Simulation summary

Crystal  Space group  System  Theory  Result  experimental value
Sr3ZrTi2O9  P4/mmm  -  DFT-PBEsol  min. optical phonon freq. at Γ (imag. as negative) -187.3 cm⁻¹  -
Sb2SeTe2  -  sheet  PET-OMat-S (machine-learned potential)  min. optical phonon freq. at Γ (imag. as negative) 41.68 cm⁻¹  -
ZnSiN2  P3m1  (0001) in-plane biaxial strain of +0.75%  MACE-MPA-0 (machine-learned potential)  min. optical phonon freq. at Γ (imag. as negative) 162.3 cm⁻¹  -
Sr2InNbN4  C2/m  -  PET-MAD-S 1.6+D3(BJ) (machine-learned potential)  min. optical phonon freq. at Γ (imag. as negative) -220.6 cm⁻¹  -
Pt3Ni3GeSi2  I-4m2  -  PET-OMat-S (machine-learned potential)  min. optical phonon freq. at Γ (imag. as negative) 61.72 cm⁻¹  -
TeSe  P3_221  -  r²SCAN+rVV10  min. optical phonon freq. at Γ (imag. as negative) 44.91 cm⁻¹  -
half-Heusler ScNiSb  F-43m  -  DFT (LDA)  min. optical phonon freq. at Γ (imag. as negative) 211.8 cm⁻¹  -
β-Si3N4  -  relaxed from P63  DFT-PBE  min. optical phonon freq. at Γ (imag. as negative) 176.8 cm⁻¹; average high-frequency dielectric constant 4.267; long-wavelength index of refraction (isotropic average) 2.066; optical birefringence (extraordinary minus ordinary) 0.020  electronic permittivity = 4, refractive index = 2.05 (β, at 589 nm, least principal value)
ordered Si0.5Sn0.5  I-4m2  -  PET-OMAD-S (machine-learned potential)  min. optical phonon freq. at Γ (imag. as negative) 44.18 cm⁻¹  -
HfTi4C2N3  Imm2  -  PET-OMat-S (machine-learned potential)  min. optical phonon freq. at Γ (imag. as negative) 133.0 cm⁻¹  -
3R-WS2  -  (10-10) in-plane biaxial strain of -1%  optB88-vdW  min. optical phonon freq. at Γ (imag. as negative) 290.2 cm⁻¹  -
Mg2ZnO3  P-3m1  (11-20) in-plane biaxial strain of +1%  DFT-PBEsol  min. optical phonon freq. at Γ (imag. as negative) 130.6 cm⁻¹; average high-frequency dielectric constant 3.748  -